AlHf₆C₇ (R3̄m) / SevenNet-0 (machine-learned potential) / single-crystal elastic constant C44 139.6 GPa / ν (Hill average) 0.263 / v_L (polycrystal) 6.088 km/s / v_t (polycrystal) 3.451 km/s / elastic-constant Debye temperature T_D 496.0 K
W₂Se₃Te, 2D sheet, in-plane uniaxial ε = +3%, ⊥ shortest lattice translation, other dimensions kept constant / HSE06@PBE (remark: doubtful) / ionisation energy 5.35 eV
MnCdSeTe (Cm), [100] axis strained uniaxially by +1.5% / PBE / total magnetic moment per atom 0.00 μB/atom
Se₅S (P1), [001] axis strained uniaxially by -2% / PET-OMat-S+D3(BJ) (machine-learned potential) / V/N 24.8 Å^3/atom
CdIn2GeO6 (P-6m2) / PET-OMat-S (machine-learned potential) / V/N 13.7 Å^3/atom
CdPbI₄ (P4/mmm) / PBE (remark: doubtful: the gap is so narrow that the bands may be crossed or inverted) / theoretical band-gap energy 0.09 eV
PbZn4Se3Te2 (R3m), on the lattice of CdZn4Se3Te2 / PBEsol / mean nearest-neighbor separation 2.501 Å / mean distance between the lead site and the 4 closest atoms 3.001 Å
Sn2GeSi5 (Cm) / HSEsol (remark: doubtful: the step to a band edge, which was taken from another method's bands, may not hold here) / theoretical minimum direct band gap 0.245 eV
CdMgTe2 (P3m1), +1.6% biaxial strain in the (0001) plane, other dimensions held / PBE / theoretical band-gap energy 1.29 eV
tetragonal lead titanate (P4mm) / PBE+U (remark: doubtful: it relaxed to a cell whose proportions differ from the given one's by over 8%) / V/N 14.0 Å^3/atom; vs experimental value: volume = 12.63 Å³/atom (diffraction)
lead hafnate (Pm3̄m), lattice parameters set to PbTiO₃ values / LDA / theoretical minimum direct band gap 2.414 eV; vs experimental value: unstrained PbHfO3 (perovskite, Pbam): band gap = 3.4 eV (optical measurement)
Ge2BiSb3Te8 (Pm), +6.75% shear strain between [100] and [010] / r2SCAN (remark: doubtful) / longest center-to-vertex distance in the Te coordination polyhedron 3.942 Å
ZnRhY₂ (P4/mmm), +1.5% (001) biaxial strain / WC (remark: doubtful) / density of states within about 0.2 eV of the Fermi energy 0.698 states/eV per atom / average electron speed at the Fermi level 4.470 10⁵ m/s
CsCl-type CsAu (Pm-3m) / LDA / m_e* 0.24 mₑ
magnesium diselenite (C2/c), [001] axis strained uniaxially by +2.4% / PBEsol / theoretical band-gap energy 3.29 eV
MoNbSi4 (Amm2) / LAK / density of states within about 0.2 eV of the Fermi energy 0.533 states/eV per atom